Simulation summary

Compound, Symmetry, Case, measured, Method, Result
omega-Nb, -, -, -, HSE03, density of states within about 0.2 eV of the Fermi level 0.914 states/eV per atom; mean Fermi velocity 4.715 10⁵ m/s
CaZn2Cu4, "I4/mmm, tetragonal", -, -, PBEsol, density of states within about 0.2 eV of the Fermi level 0.351 states/eV per atom; shear modulus (Hill average) 36.42 GPa; Young's modulus (Hill average) 97.31 GPa; elastic constant C11 146.2 GPa; elastic constant C12 89.68 GPa; elastic constant C13 58.15 GPa
Ti2VSi2, "P4/mbm, tetragonal", +1% uniaxial deformation along [110], -, HISS, "density of states within about 0.2 eV of the Fermi level 0.321 states/eV per atom; energy relative to the unstrained cell 1.259 meV/atom; uniaxial stress, positive in tension 2.818 GPa"
CeScSi, "I4/mmm, tetragonal", "-3% biaxial strain in (001), no Poisson relaxation", "unstrained CeScSi (P-1): ordered moment 1.51 μB (for Ce, 1.5 K, neutron powder diffraction)", HSE06, density of states within about 0.2 eV of the Fermi level 0.325 states/eV per atom; spin polarisation near the Fermi level 40.97 %; largest spin moment on one atom 1.225 μB
ZnPSe, "Pmn21, orthorhombic", -, -, vdW-DF-cx, "density of states within about 0.2 eV of the Fermi level 0.372 states/eV per atom; Drude plasma energy (mean over directions) 4.601 eV; resistivity times mean free path, ρλ (mean over directions) 15.96 10⁻¹⁶ Ω m²"
Cu2PSe4, "I-42m, tetragonal", -, -, PBEsol, density of states within about 0.2 eV of the Fermi level 0.764 states/eV per atom; shear modulus (Hill average) 13.75 GPa; Young's modulus (Hill average) 36.93 GPa; elastic constant C11 45.41 GPa; elastic constant C12 29.96 GPa; elastic constant C13 39.01 GPa
SrPtP, P63/mmc, -, -, HSE06, density of states within about 0.2 eV of the Fermi level 0.386 states/eV per atom
Y2CoPtB, "P4/mmm, tetragonal", under biaxial strain of +3% in the (110) plane, -, BLYP, "density of states within about 0.2 eV of the Fermi level 0.728 states/eV per atom; energy relative to the unstrained cell 20.09 meV/atom; mean in-plane stress, positive in tension 5.387 GPa"
In3P2As, "P-3m1, trigonal", "+1% uniaxial deformation along [0001], cell otherwise fixed", -, optB88-vdW, density of states within about 0.2 eV of the Fermi level 0.521 states/eV per atom
WRh, "P4/nmm, tetragonal", -, -, r2SCAN, density of states within about 0.2 eV of the Fermi level 0.846 states/eV per atom
SrAg2Au2, "I4/mmm, tetragonal", -, -, WC, density of states within about 0.2 eV of the Fermi level 0.388 states/eV per atom
WVS2Se2, "P3m1, trigonal", -, -, LDA (VWN), density of states within about 0.2 eV of the Fermi level 0.479 states/eV per atom; spin polarisation near the Fermi level -15.34 %; largest spin moment on one atom 0.391 μB
HfAuAg2, "I4/mmm, tetragonal", -, -, HISS, density of states within about 0.2 eV of the Fermi level 0.399 states/eV per atom; mean Fermi velocity 5.823 10⁵ m/s
La2Zn2GeSn, P-6m2, -, -, r2SCAN, "density of states within about 0.2 eV of the Fermi level 0.650 states/eV per atom; Drude plasma energy (mean over directions) 3.363 eV; Drude plasma energy (in the basal plane) 3.645 eV; Drude plasma energy (along c) 2.714 eV; resistivity times mean free path, ρλ (mean over directions) 18.50 10⁻¹⁶ Ω m²; resistivity times mean free path, ρλ (in the basal plane) 16.64 10⁻¹⁶ Ω m²"
Sc3W2Se, "Immm, orthorhombic", -, -, HSE06, density of states within about 0.2 eV of the Fermi level 0.769 states/eV per atom
CdPtSn2O6, Cmmm, +0.75% uniaxial strain along [001], -, r2SCAN, "density of states within about 0.2 eV of the Fermi level 0.061 states/eV per atom; energy relative to the unstrained cell 0.526 meV/atom; uniaxial stress, positive in tension 1.788 GPa"
Au2In2BiSb, "P-4m2, tetragonal", under biaxial strain of +1% in the (001) plane, -, r2SCAN+SOC, "density of states within about 0.2 eV of the Fermi level 0.366 states/eV per atom; energy relative to the unstrained cell 1.714 meV/atom; mean in-plane stress, positive in tension 0.939 GPa"
L12 TaRh3, -, applied [110]–[001] shear of +2.25%, -, r2SCAN, density of states within about 0.2 eV of the Fermi level 0.488 states/eV per atom; mean Fermi velocity 5.588 10⁵ m/s; energy relative to the unstrained cell 4.700 meV/atom; shear stress 4.639 GPa
RuPt2AuAl2, "P-4m2, tetragonal", -, -, LDA, density of states within about 0.2 eV of the Fermi level 0.678 states/eV per atom
Ba2TiS2Te2, I4/mmm, -, -, LDA, density of states within about 0.2 eV of the Fermi level 0.207 states/eV per atom
TaTiMo4, P-3m1, -, -, LDA, density of states within about 0.2 eV of the Fermi level 0.738 states/eV per atom
Mn, "R-3m, rhombohedral", P = 15 GPa, -, HSE06, density of states within about 0.2 eV of the Fermi level 0.802 states/eV per atom; mean Fermi velocity 4.089 10⁵ m/s
BaMnRhP2, "I-4m2, tetragonal", -, -, r2SCAN, density of states within about 0.2 eV of the Fermi level 0.508 states/eV per atom
SrAgZnGa, "R3m, rhombohedral", cell parameters taken from SrPdZnGa, -, LDA, density of states within about 0.2 eV of the Fermi level 0.486 states/eV per atom; mean Fermi velocity 5.898 10⁵ m/s
VWSe2Te2, "P3m1, trigonal", cell parameters taken from TaWSe2Te2, -, rVV10, density of states within about 0.2 eV of the Fermi level 0.252 states/eV per atom; spin polarisation near the Fermi level -58.64 %; largest spin moment on one atom 0.917 μB
VW, Pm-3m, -, -, LDA, density of states within about 0.2 eV of the Fermi level 0.742 states/eV per atom; mean Fermi velocity 6.267 10⁵ m/s; energy relative to the Cmmm structure -15.09 meV/atom
Y2TaNbSi2, P-4m2, -, -, optB88-vdW, density of states within about 0.2 eV of the Fermi level 1.020 states/eV per atom
Zr4CN, "I-4m2, tetragonal", cell parameters taken from Ti4CN, -, r2SCAN+SOC, density of states within about 0.2 eV of the Fermi level 0.401 states/eV per atom
TaRu2RhAl2, "P4mm, tetragonal", -, -, SOGGA, density of states within about 0.2 eV of the Fermi level 0.478 states/eV per atom
PdIr2Si2, "P-3m1, trigonal", -, -, PBEsol, density of states within about 0.2 eV of the Fermi level 0.551 states/eV per atom; elastic constant C11 315.6 GPa; elastic constant C12 214.1 GPa; elastic constant C13 179.4 GPa; elastic constant C44 17.91 GPa; Drude plasma energy (mean over directions) 5.012 eV
PtSnTe3S, "P3m1, trigonal", -, -, PBEsol, density of states within about 0.2 eV of the Fermi level 0.507 states/eV per atom
InBNAs, "R3m, rhombohedral", applied [1-100]–[0001] shear of +3%, -, r2SCAN, density of states within about 0.2 eV of the Fermi level 0.028 states/eV per atom; energy relative to the unstrained cell 1.958 meV/atom; shear stress 1.388 GPa